Simulation summary

1. NaBiF2Br2 (P4mm): PBE lattice parameter a 4.102 Å, c-axis lattice parameter 7.198 Å, crystallographic density Dx 5.892 g/cm3, average nearest-neighbor distance 2.671 Å
2. BaCdOS (#160): PBE me* 0.23 m_e
3. HgGa2S4 (Ama2), -1.2% biaxial strain in the (001) plane: r2SCAN strain energy per atom 1.127 meV/atom, mean in-plane normal stress in the tension-positive convention -0.589 GPa
4. NbRu2Al (#123): MACE-MPA-0 (machine-learned potential) volume per atom 14.9 A^3/atom; vs measured: NbRu2Al (Fm-3m): volume = 14.43 Å³/atom (diffraction)
5. CoPdB (#69): WC magnetic moment 0.30 μB/atom
6. ordered W0.4Mo0.6 (#12), -1.5% uniaxial strain along [100]: PBEsol near-Fermi-level density of states (DOS, window half-width ≈ 0.2 eV) 0.546 states/eV per atom, strain energy per atom 4.572 meV/atom, σ_uniaxial (tensile > 0) -6.129 GPa
7. PdNi3Ge2Si2 (#6), +1.5% biaxial strain in the (010) plane, other dimensions held: MACE-MPA-0 (machine-learned potential) strain energy per atom 5.648 meV/atom, mean in-plane normal stress in the tension-positive convention 4.271 GPa
8. ZnLi (Pm-3m): PBEsol volume per atom 14.1 A^3/atom; vs measured: ZnLi (Fd-3m): volume = 15.14 Å³/atom (diffraction)
9. Ca2BiNbO6 (#38): PBE G_Hill 13.22 GPa, Young's modulus (Voigt–Reuss–Hill average) 36.21 GPa, ν_VRH 0.369, longitudinal wave velocity of the polycrystalline aggregate 4.180 km s⁻¹, transverse elastic wave velocity in the polycrystal 1.904 km s⁻¹
10. MnNbSb2 (P-3m1): PET-OMat-S (machine-learned potential) bulk modulus K 87 GPa
11. TaTiO4 (#65): PBEsol volume per atom 11.1 A^3/atom
12. ordered LuGa0.5Al0.5O3 (#146): MACE-MPA-0 (machine-learned potential) volume per atom 11.5 A^3/atom
13. In2AlGaN3As (#38): PET-OMat-S+D3(BJ) (machine-learned potential) volume per atom 16.0 A^3/atom
14. ordered SnS1.75Se0.25 (#156), -1.2% biaxial strain in the (0001) plane: PBE+D3(BJ) out-of-plane strain normal to (0001) 1.041 %
15. ordered In0.8Al0.2Sb0.8As0.2 (#44): PET-OMat-S (machine-learned potential) volume per atom 33.8 A^3/atom
16. silver indium telluride (#160), +1.6% biaxial strain in the (11-20) plane, other dimensions held: vdW-DF-cx near-Fermi-level density of states (DOS, window half-width ≈ 0.2 eV) 0.199 states/eV per atom, average band velocity magnitude at EF 3.312 10⁵ m/s, strain energy per atom 4.494 meV/atom, mean in-plane normal stress in the tension-positive convention 1.295 GPa
17. ScIn2GaO6 (R3): PBE lowest zone-centre optic mode frequency (negative when imaginary) 127.6 cm-1
18. SnSi5C6 (#156), +1.5% uniaxial strain along [0001]: HSE06@PBE calculated bandgap 1.53 eV
19. In2GaAs3 (#9): PBE lattice parameter a 7.389 Å, b 12.82 Å, c-axis lattice parameter 7.379 Å, crystallographic density Dx 5.276 g/cm3, average nearest-neighbor distance 2.559 Å, β angle of the conventional unit cell 109.3 deg
20. Sr3ZrHf2O9 (#123): MACE-MPA-0 (machine-learned potential) volume per atom 14.4 A^3/atom
21. rocksalt tin monophosphide: PET-OMAD-S (machine-learned potential) bulk modulus K 78 GPa
22. MnFeCo3Pt3 (#166), on the lattice of MnFeCo3Ni3: PBEsol (remark: doubtful) magnetic moment 1.19 μB/atom
23. InBNSb (Cm): PBEsol (remark: doubtful: it relaxed to a cell whose proportions differ from the given one's by over 8%) formation energy 0.41 eV per atom
24. indium(III) chloride, isolated sheet: HSE06 ionization potential (IP) 9.13 eV
25. TiMoS5 (#31): PBE near-Fermi-level density of states (DOS, window half-width ≈ 0.4 eV) 0.435 states/eV per atom
26. wurtzite indium(III) nitride (#186), +1.5% biaxial strain in the (0001) plane: LAK volume per atom 16.5 A^3/atom; vs measured: unstrained InN (P63mc): volume = 15.39 Å³/atom (diffraction)
27. ordered InP0.875As0.125 (#8), -3% biaxial strain in the (010) plane, other dimensions held: r2SCAN calculated bandgap 1.15 eV
28. ZrTi2N2O (#107): PBEsol lowest zone-centre optic mode frequency (negative when imaginary) 156.4 cm-1
29. ZrRuN2 (R-3m), -2% biaxial strain in the (0001) plane: PET-OMAD-S+D3(BJ) (machine-learned potential) lowest zone-centre optic mode frequency (negative when imaginary) 87.40 cm-1
30. corundum-type indium sesquioxide: HSE06@PBE calculated direct gap Eg,dir 2.417 eV; vs measured: In2O3 (cubic, Ia-3): band gap = 2.8 eV
31. ordered W0.5Mo0.5Te2, isolated sheet: PBEsol ionization potential (IP) 4.75 eV
32. TiZr2SiO8 (#35): MACE-MPA-0 (machine-learned potential) (remark: without LO-TO splitting) maximum zone-center phonon frequency (no LO-TO splitting) 787 cm-1